B3N3H12 (Pbcm): theory against experiment

Volume: measured: 8.30 Å³/atom (180 K, diffraction) | calculated: r2SCAN+rVV10 7.84 Å³/atom